With rev-vdW-DF2, we obtain for CdCl2-type nickel dichloride (space group R-3m, no. 166) a volume of 19 A^3/atom. Measurements on it find a volume of 20.31 Å³/atom (diffraction). Calculations on BiNbTe4 (space group P21/m) (at 1 GPa) with rev-vdW-DF2 yield a volume of 30 A^3/atom. Calculations on CdMgTe₂ (space group P3m1, no. 156) with GGA-PBE yield a volume of 35 A^3/atom. With GGA-PBEsol, we obtain for IrNi₃Ge₂Si₂ (space group Pm, no. 6) (+1% biaxial strain in the (001) plane) a volume of 13 A^3/atom. Calculations on Li₂Zn (space group I4/mmm, no. 139) with GGA-PBE yield a volume of 16 A^3/atom. With r²SCAN, we obtain for TaWO₄ (space group I-4m2, no. 119) a volume of 11 A^3/atom. Calculations on Na₂Pd₃Ni₃Ge₄ (space group P6/mmm, no. 191) (-1% uniaxial strain along [0001]) with GGA-PBE yield a volume of 17 A^3/atom. With PET-MAD-S 1.6 (machine-learned potential), we obtain for Ca₄ZnBi (space group P4mm, no. 99) a volume of 32 A^3/atom. Calculations on NaLiSO (space group P3m1, no. 156) (at 10 GPa) with CHGNet 0.3.0 (machine-learned potential) yield a volume of 13 A^3/atom. With GGA-PBEsol, we obtain for β-manganese(IV) oxide (space group P4₂/mnm, no. 136) a volume of 9 A^3/atom. Experimentally, it has a volume of 9.24 Å³/atom (diffraction). With PET-OMat-S (machine-learned potential), we obtain for IrCoGeSi (space group P2₁, no. 4) a volume of 13 A^3/atom. With SevenNet-l3i5 (machine-learned potential), we obtain for LaPd₂Ge₂ (space group I4/mmm, no. 139) (-3% uniaxial strain along [001]) a volume of 20 A^3/atom. With GGA-PBE, we obtain for LuGaYN₃ (space group Imm2, no. 44) (at 6 GPa) a volume of 12 A^3/atom. Calculations on InGaSe₃ (space group R-3, no. 148) with BLYP yield a volume of 27 A^3/atom. With GGA-PBEsol, we obtain for Pd (palladium) a volume of 15 A^3/atom. When it is measured, the volume is 14.71 Å³/atom (diffraction). With DFT-LDA, we obtain for ZrCo₂ (space group Fd-3m, no. 227) a volume of 13 A^3/atom. When it is measured, the volume is 13.89 Å³/atom (diffraction). Calculations on Al2Cu (space group P4/mmm) with GGA-PBEsol yield a volume of 16 A^3/atom. As measured, Al2Cu (I4/mcm) has a volume of 14.96 Å³/atom (diffraction). Calculations on CuAu-type InGaAs₂ with r²SCAN yield a volume of 26 A^3/atom. Calculations on matlockite (PbFCl) with GGA-PBEsol yield a volume of 20 A^3/atom. As measured, it has a volume of 20.31 Å³/atom (diffraction). Calculations on GeSnS₃Se (space group P3m1, no. 156) with PBE+D3(BJ) yield a volume of 22 A^3/atom. Calculations on Al5As4Sb (space group I-4m2) (-1% biaxial strain in the (001) plane) with PBE+D3(BJ) yield a volume of 24 A^3/atom. Calculations on Ta₂AsP (space group Imm2, no. 44) (+4.5% uniaxial strain along [010]) with GGA-PBE yield a volume of 17 A^3/atom. Calculations on low quartz (silicon(IV) oxide) (+0.8% biaxial strain in the (0001) plane) with r²SCAN yield a volume of 13 A^3/atom. Measurements on unstrained SiO2 (P3121) find a volume of 12.58 Å³/atom (diffraction). With SevenNet-0 (machine-learned potential), we obtain for MoRhAl (space group Pmmm, no. 47) a volume of 18 A^3/atom.